compound  space group  system  expt.  method  remark  result
LaYCu2  P4/mmm, no. 123  -  -  PET-OMat-S (machine-learned potential)  -  bulk modulus B 61 GPa
Zr3Ga  Pm-3n  -  -  hybrid DFT (HSE06)  -  DOS near EF (about ±0.2 eV) 0.881 states/eV per atom; Voigt–Reuss–Hill shear modulus 58.48 GPa; E_VRH 148.2 GPa; C11 199.0 GPa; C12 59.58 GPa; C44 52.00 GPa
In4NSb2As  Cm, no. 8  -  -  DFT-LDA  -  atomic volume 27 Å^3/atom
In4NPAs2  R3m, no. 160  +1% axial strain in the [1-100] direction  -  DFT (PBEsol)  -  DOS near EF (about ±0.2 eV) 0.097 states/eV per atom; E_strained − E_unstrained 0.463 meV/atom; axial stress under uniaxial loading (tensile positive) 0.644 GPa
CaHfN2  P4/nmm, no. 129  -  -  hybrid DFT (HSE06)  -  calculated lowest direct band-gap energy E_dir 2.893 eV; hole effective mass (harmonic mean over directions) 0.618 mₑ; Voigt–Reuss–Hill shear modulus 36.11 GPa; E_VRH 98.99 GPa; C11 151.1 GPa; C12 137.3 GPa
Cu5Ag3  Amm2, no. 38  -  -  DFT-LDA  doubtful: it includes the strain energy of another functional's geometry  E_form 0.1 eV/atom
copper aluminum disulfide  P-4m2, no. 115  under 9 GPa pressure  CuAlS2 (I-42d) at ambient pressure: volume 18.38 Å³/atom (diffraction)  DFT (PBEsol)  -  atomic volume 17 Å^3/atom
YPb  Cmcm, no. 63  -  -  r2SCAN+rVV10  -  DOS near EF (about ±0.2 eV) 0.533 states/eV per atom; Fermi-surface average of vF 5.068 10⁵ m/s
Mg3ZnSe2Te2  R3m  -  -  PBEsol0  -  atomic volume 28 Å^3/atom
GaB3N4  P-43m  -  -  mBEEF  -  atomic volume 7 Å^3/atom
Bi4Sb2S3  P-3m1  -  -  rVV10  -  C13 28.45 GPa; C33 51.64 GPa; C44 27.50 GPa; ν (Hill average) 0.266
silver tetracyanoborate  P-43m, no. 215  -2% axial strain in the [001] direction  -  DFT (r2SCAN)  -  lowest optical-branch frequency at the BZ center (negative for an imaginary mode) 36.01 cm^-1; orientationally averaged electronic relative permittivity εr,∞ 2.438; directionally averaged long-wavelength refractive index 1.562; Δn (ne − no) -0.012
PtLi2In  P4/mmm, no. 123  lattice fixed to that of PtAu2In  -  DFT (PBEsol)  -  electron-phonon resistivity at 300 K 15 μΩ cm
ScAgO2  P63/mmc  at 8 GPa  -  DFT (r2SCAN)  -  ΔV/V0 -5.283 %
LiCdSeI  R3m  -  -  hybrid DFT (HSE06)  -  E_form -1.1 eV/atom
LaYIn2Sc4Te4  I4mm, no. 107  -  -  r2SCAN+rVV10  doubtful: it includes the strain energy of another functional's geometry  E_form -0.8 eV/atom
CoGa  P213  -  -  DFT (r2SCAN)  -  crystal density 8.719 g/cc; average nearest-neighbor distance ⟨dNN⟩ 2.369 Å; a-axis lattice constant 4.611 Å; average distance from the Co site to its 13 nearest neighbors 2.638 Å
AlZr  P-3m1, no. 164  -  AlZr (Cmcm): resistivity 105 μΩ cm (293 K)  DFT (r2SCAN)  -  phonon-induced electrical resistivity in the c direction at 300 K 177.4 μΩ cm; electronic mean free path at T = 300 K 2.733 nm
Au4CuSi  Cmmm, no. 65  -  -  SCAN  -  DOS near EF (about ±0.2 eV) 0.291 states/eV per atom
InGa4PSb4  I-4, no. 82  -  -  hybrid DFT (HSE06)  -  crystal density 5.411 g/cc; average nearest-neighbor distance ⟨dNN⟩ 2.546 Å; a-axis lattice constant 9.595 Å; c 6.079 Å; average distance from the Ga site to its 4 nearest neighbors 2.597 Å
Mn2As7P  P1, no. 1  -  -  SevenNet-l3i5 (machine-learned potential)  -  atomic volume 19 Å^3/atom
NaAlSiSe4  I-4, no. 82  -  -  hybrid DFT (HSE06)  -  crystal density 3.520 g/cc; average nearest-neighbor distance ⟨dNN⟩ 2.389 Å; a-axis lattice constant 6.395 Å; c 9.089 Å; average distance from the Na site to its 4 nearest neighbors 2.924 Å
MgAg2SiTe4  I-42m, no. 121  -  -  SG4  -  lowest optical-branch frequency at the BZ center (negative for an imaginary mode) 25.26 cm^-1
HfCrPt4  Pmmm  on the lattice of HfMoPt4  -  PET-OMat-S (machine-learned potential)  -  lowest optical-branch frequency at the BZ center (negative for an imaginary mode) 55.55 cm^-1